rhombohedral cesium dichloroiodide (CsICl2) (space group R-3m, #166) by PBEsol => mean atomic volume 34.2 A^3/atom; vs observed: volume 35.27 Å³/atom (diffraction)
rhombohedral bismuth antimonide (BiSb) (space group R3m, #160), (11-20) slab, d_slab = 6.7 Å by PBEsol => average distance from each atom to its closest neighbor 2.859 Å, extent of the slab's atomic coordinates along the surface normal 4.219 Å, minimum interatomic distance 2.760 Å
tetragonal K2Mg5Sn3 intermetallic (space group I4/mmm, #139) by PBEsol => density of electronic states g(E) within roughly 0.4 eV on either side of the Fermi level 0.257 states/eV per atom
baddeleyite-type hafnium oxide(001) surface, d_slab = 7.9 Å by PW91 => E_vac − E_CBM 2.85 eV; vs observed: HfO2 (phase not stated): electron affinity 2.7 eV